First-principles data

Q: What does r2SCAN+rVV10 shifted to the HSE06 gap give for C16H17ClO in P-1, triclinic?
A: The n(589 nm) at 35° from the b axis is 1.60, the principal refractive index at 589 nm (axis inclined 40° to c) is 1.82 and the principal refractive index at 589 nm (48° from a) is 2.04.

Q: What does r2SCAN+U shifted to the HSE06 gap give for NiVO3 in P-1?
A: The principal refractive index at 589 nm (axis inclined 50° to c) is 2.37, the n(589 nm) at 18° from the b axis is 2.39 and the principal refractive index at 589 nm (25° from a) is 2.63.

Task: estimate the r2SCAN+rVV10 shifted to the HSE06 gap result for InScCs2Br6 in R-3, rhombohedral.
Answer: refractive index at 589 nm (E ⊥ c) 2.03 and RI at 589 nm (along c) 2.00

Task: estimate the r2SCAN+rVV10 shifted to the HSE06 gap result for Pa2OBr8 in Immm, orthorhombic.
Answer: index of refraction along a at a wavelength of 589 nm 1.94, refractive index along the b axis at 589 nm 2.11 and RI at 589 nm (along c) 1.97

Task: estimate the r2SCAN shifted to the HSE06 gap + SOC result for V2U5K6O23 in P21/c, monoclinic.
Answer: principal refractive index at 589 nm (axis inclined 3° to c) 1.89, refractive index nearly perpendicular to (100) at a wavelength of 589 nm 1.95 and refractive index along the b axis at 589 nm 1.98

Task: estimate the r2SCAN shifted to the HSE06 gap result for SrBaSi4O4N4 in P1, triclinic.
Answer: principal refractive index at 589 nm (26° from a) 1.81, n(589 nm) at 39° from the b axis 1.84 and principal refractive index at 589 nm (axis inclined 45° to c) 1.84

Task: estimate the r2SCAN shifted to the HSE06 gap result for Rh4BaSe8 in C2/m, monoclinic.
Answer: principal refractive index at 589 nm (axis inclined 6° to c) 4.20, refractive index along the b axis at 589 nm 4.83 and refractive index nearly perpendicular to (100) at a wavelength of 589 nm 5.29

Task: estimate the r2SCAN shifted to the HSE06 gap result for InCuBaS3 in Cmcm, orthorhombic.
Answer: index of refraction along a at a wavelength of 589 nm 2.87, refractive index along the b axis at 589 nm 2.60 and RI at 589 nm (along c) 2.87

Q: What does r2SCAN+U+rVV10 shifted to the HSE06 gap give for Mn5SnCl12 in C2/m?
A: The RI (λ = 589 nm, ⊥ ab plane) is 1.89, the refractive index along the b axis at 589 nm is 1.96 and the index of refraction along a at a wavelength of 589 nm is 1.96.

Task: estimate the r2SCAN shifted to the HSE06 gap result for Sr2YSbO6 in P21/c.
Answer: refractive index at 589 nm for light polarized nearly perpendicular to the ab plane 1.89, refractive index along the b axis at 589 nm 1.89 and principal refractive index at 589 nm (4° from a) 1.90

Q: What does r2SCAN+rVV10 shifted to the HSE06 gap give for Ca6S5 in C2/m, monoclinic?
A: The refractive index nearly perpendicular to (100) at a wavelength of 589 nm is 2.16, the refractive index along the b axis at 589 nm is 2.41 and the principal refractive index at 589 nm (axis inclined 5° to c) is 2.54.

Q: What does r2SCAN shifted to the HSE06 gap give for PbAgSF in P4/nmm, tetragonal?
A: The refractive index at 589 nm (E ⊥ c) is 3.15 and the RI at 589 nm (along c) is 2.73.

Task: estimate the r2SCAN shifted to the HSE06 gap result for Ag3LiCs2F12 in R-3, rhombohedral.
Answer: refractive index at 589 nm (E ⊥ c) 1.68 and RI at 589 nm (along c) 1.84

Q: What does r2SCAN+rVV10 shifted to the HSE06 gap give for PaOBr in R-3m, rhombohedral?
A: The refractive index at 589 nm (E ⊥ c) is 3.26 and the RI at 589 nm (along c) is 1.78.

Q: What does r2SCAN shifted to the HSE06 gap give for yavapaiite-type SrGeP2O8 in C2/m, monoclinic?
A: The refractive index nearly perpendicular to (100) at a wavelength of 589 nm is 1.65, the refractive index along the b axis at 589 nm is 1.66 and the principal refractive index at 589 nm (axis inclined 7° to c) is 1.69.

Q: What does r2SCAN shifted to the HSE06 gap + SOC give for TaPa3K4N8 in R-3m, rhombohedral?
A: The refractive index at 589 nm (E ⊥ c) is 2.77 and the RI at 589 nm (along c) is 2.21.

Q: What does r2SCAN+rVV10 shifted to the HSE06 gap give for CoGeTe3 in R-3?
A: The refractive index at 589 nm (E ⊥ c) is 5.07 and the RI at 589 nm (along c) is 3.73.

Q: What does r2SCAN+rVV10 shifted to the HSE06 gap give for IrNbSe4 in Cm, monoclinic?
A: The principal refractive index at 589 nm (6° from a) is 3.72, the refractive index at 589 nm for light polarized nearly perpendicular to the ab plane is 4.22 and the refractive index along the b axis at 589 nm is 4.28.

Q: What does r2SCAN shifted to the HSE06 gap give for Ti3CuLa2O10 in I-4m2, tetragonal?
A: The refractive index at 589 nm (E ⊥ c) is 2.23 and the RI at 589 nm (along c) is 2.20.

Q: What does r2SCAN shifted to the HSE06 gap give for RbInF4·2H2O in C2/c, monoclinic?
A: The refractive index along the b axis at 589 nm is 1.44, the refractive index at 589 nm for light polarized nearly perpendicular to the ab plane is 1.44 and the principal refractive index at 589 nm (8° from a) is 1.46.

Q: What does r2SCAN shifted to the HSE06 gap + SOC give for PbClF in Pnma, orthorhombic?
A: The index of refraction along a at a wavelength of 589 nm is 2.16, the refractive index along the b axis at 589 nm is 2.17 and the RI at 589 nm (along c) is 2.13.
Experiment gives PbClF (P4/nmm) a refractive index of 2.145 (at 589 nm, in the basal plane). Experiment gives PbClF (matlockite, P4/nmm) a refractive index of 2.006 (single crystal, at 589.3 nm, along c, prism method).

Q: What does r2SCAN shifted to the HSE06 gap give for Rb3Se2O8 in C2, monoclinic?
A: The principal refractive index at 589 nm (3° from a) is 1.69, the refractive index along the b axis at 589 nm is 1.75 and the refractive index at 589 nm for light polarized nearly perpendicular to the ab plane is 4.32.

Q: What does r2SCAN+rVV10 shifted to the HSE06 gap give for CrCsGeTe3 in P21/m, monoclinic?
A: The refractive index along the b axis at 589 nm is 2.95, the principal refractive index at 589 nm (axis inclined 10° to c) is 3.18 and the principal refractive index at 589 nm (34° from a) is 3.59.

Task: estimate the r2SCAN+U shifted to the HSE06 gap result for WRb3F8 in Cmc21, orthorhombic.
Answer: index of refraction along a at a wavelength of 589 nm 1.54, refractive index along the b axis at 589 nm 1.55 and RI at 589 nm (along c) 1.56